First-principles data

Task: estimate the GGA-PBEsol result for CoFe in I4₁/amd.
Answer: volume 11 Å3/atom
Measurements on CoFe (Pm-3m) find a volume of 11.66 Å³/atom (diffraction).

Q: What does GGA-PBEsol give for ordered AlP₀.₅As₀.₂₅Sb₀.₂₅ in Pmm2?
A: The theoretical electronic band gap is 0.4 eV.

Task: estimate the GGA-PBEsol result for hcp Rh in P63/mmc.
Answer: lowest optical-branch frequency at the BZ center (negative for an imaginary mode) 159.3 cm-1

Task: estimate the LAK result for Mg₂CdPb in F4̄3m.
Answer: formation energy per atom 0.1 eV per atom

Q: What does GGA-PBE give for BaAl₄Si₃ in P4/mmm?
A: The mass density is 3.160 g/cm^3, the average distance from each atom to its closest neighbor is 2.687 angstrom, the lattice constant a is 4.342 angstrom, the unit cell dimension c is 9.184 angstrom and the average Al-site bond length (11 nearest neighbors) is 3.005 angstrom.

Task: estimate the r2SCAN meta-GGA result for ordered Ga₀.₅Al₀.₅P in Cm.
Answer: average P-site bond length (4 nearest neighbors) 2.366 angstrom

Task: estimate the GGA-PBE result for In2GaAl2Sb5 in Imm2 (+3% shear strain between [010] and [100]).
Answer: average distance from each atom to its closest neighbor 2.725 angstrom, distance from indium to the closest atom in its first coordination shell 2.833 angstrom and distance from In to its farthest first-shell neighbor 2.864 angstrom

Q: What does MACE-MPA-0 (machine-learned potential) give for ZrGe₂O₆ in C222?
A: The volume is 20 Å3/atom.

Q: What does GGA-PBEsol give for Na₃Cl₂Br in P6̄m2?
A: The lattice constant a is 3.944 angstrom, the unit cell dimension c is 10.51 angstrom, the mass density is 2.578 g/cm^3, the average distance from each atom to its closest neighbor is 2.848 angstrom, the distance from chlorine to the closest atom in its first coordination shell is 2.823 angstrom and the distance from Cl to its farthest first-shell neighbor is 2.879 angstrom.

Task: estimate the MS2 result for ordered Sn₀.₂₅Si₀.₂₅Ge₀.₅O₂ in P1̄ (+0.5% (001) biaxial strain).
Answer: theoretical smallest valence-to-conduction band gap at the same k-point 2.156 eV

Q: What does GGA-PBE give for ordered In₀.₇₅Ga₀.₂₅Se in I422 (under an applied pressure of 0.5 GPa)?
A: The volume is 27 Å3/atom.

Task: estimate the revPBE result for a 2D form of HAlO₂ (uniaxial strain of +2.4% in the sheet plane, transverse to the shortest primitive vector, no Poisson relaxation).
Answer: theoretical electronic band gap 4.8 eV

Task: estimate the GGA-PBE result for Nb4V2As5 in Ibam.
Answer: maximum local spin moment 0.000 μB

Task: estimate the GFN1-xTB (tight binding) result for TiO₂ in P3₁21 (+1.5% [0001] uniaxial strain, lateral dimensions fixed).
Answer: strain energy Es 1.062 meV per atom and uniaxial tensile stress (negative in compression) 1.325 GPa

Task: estimate the vdW-DF-cx result for MnFeNi in Imm2 (-1.2% biaxial strain in the (001) plane) (remark: doubtful: the average over energy may be far from the value at the Fermi level itself, and can even change the other way).
Answer: electronic density of states near the Fermi level (within about 0.2 eV) 1.436 states/eV per atom

Task: estimate the mBJ result for normal spinel MgGa₂O₄ (remark: doubtful).
Answer: directionally averaged hole effective mass (harmonic mean) 1.771 m₀

Task: estimate the MACE-MPA-0 (machine-learned potential) result for ordered Ta₀.₅Nb₁.₅AsBi in Pmm2 (uniaxial [001] strain of +4.5%).
Answer: volume 21 Å3/atom

Task: estimate the EAM (force field) result for Pt₂AuAg in C2/m (shear strain of +2.25% between the [100] and [010] directions).
Answer: strain energy Es 0.870 meV per atom and shear component of the stress tensor 0.794 GPa

Task: estimate the GFN1-xTB (tight binding) result for Ga2PAs in P-4m2 (-0.5% biaxial strain in the (100) plane).
Answer: volume 23 Å3/atom

Q: What does rev-vdW-DF2 give for BiAlSb2Te6 in R3m?
A: The volume is 32 Å3/atom.

Q: What does GFN1-xTB (tight binding) give for ordered Si₀.₅Sn₀.₅ in P3m1?
A: The elastic stiffness c44 is 17.57 GPa, the Poisson's ratio νH in the Hill approximation is 0.369, the empirically predicted hardness HV is 2.762 GPa, the vL (polycrystal) is 4.459 km/s, the transverse wave speed cT in a polycrystalline solid is 2.030 km/s and the Debye temperature derived from elastic moduli is 225.8 K.

Task: estimate the HSE06@PBE result for Ga2AlAs3 in Imm2 (-0.8% biaxial strain in the (001) plane).
Answer: theoretical smallest valence-to-conduction band gap at the same k-point 1.660 eV

Q: What does r2SCAN meta-GGA give for Na3LiV4O12 in C2?
A: The magnetic moment is 0.0 μB/atom.

Q: What does DFT-LDA give for HfSiC₂ in P6₃mc?
A: The formation energy per atom is 0.0 eV per atom.